First-principles data

We ran r2SCAN on the (100) surface plane of BeHgZn3Te5 [No. 44] (slab thickness = 8.5 Å) and found that its surface energy σ is 0.28 J m-2.

When cubic tungstic oxide is calculated with HISS, the calculated largest energy gap near the Fermi level is 2.258 eV and the calculated energy gap between occupied and unoccupied states is 2.258 eV. Experiment gives WO3 (P21/c) a band gap of 2.6 eV.

When RuGa2 [No. 70] is calculated with PBEsol, the ΔEf is -0.44 eV atom⁻¹. In experiments on it, the formation enthalpy is -123 kJ/mol, or -0.4249 eV/atom (powder, high-temperature direct synthesis calorimetry).

We ran HSE06 on CdHg2STe2 [Cm] and found that its calculated largest energy gap near the Fermi level is 0.616 eV and its calculated energy gap between occupied and unoccupied states is 0.616 eV.

When CsRbOsO4 [No. 82] is calculated with PBEsol, the atomic volume is 26.3 Å³ per atom.

When the (110) surface plane of RuIr8 [No. 139] (slab thickness = 22.9 Å) is calculated with HSE06, the work function φ is 5.66 eV.

We ran LDA on PtAgCu2 [P4/mmm] and found that its calculated energy band gap is 0.00 eV.

When the (110) surface plane of SrLaCoH6 [No. 216] (slab thickness = 5.1 Å) is calculated with PBEsol+SOC, the density of electronic states g(E) within roughly 0.2 eV on either side of the Fermi level is 0.354 states/eV per atom, the largest single-site spin moment (m_max) is 0.103 μB and the magnitude of the largest atomic orbital magnetic moment is 0.005 μB.

When a neutral Ga-site vacancy (V_Ga) in MnGaGe [No. 139] (relative to the pure elements, supercell of 30 atoms) is calculated with r2SCAN+rVV10 (remark: doubtful: it includes the strain energy of another functional's geometry), the ΔEf is 1.29 eV.

When the (110) surface of ZrMoO4 [I41/amd] (8.8 Å film) is calculated with r2SCAN, the ionization potential (IP) is 4.21 eV.

When MgYCo4 [No. 216] is calculated with SevenNet-l3i5 (machine-learned potential), the atomic volume is 14.4 Å³ per atom.

We ran optB88-vdW on Ti10Sn7 [No. 162] and found that its density of electronic states g(E) within roughly 0.4 eV on either side of the Fermi level is 0.929 states/eV per atom.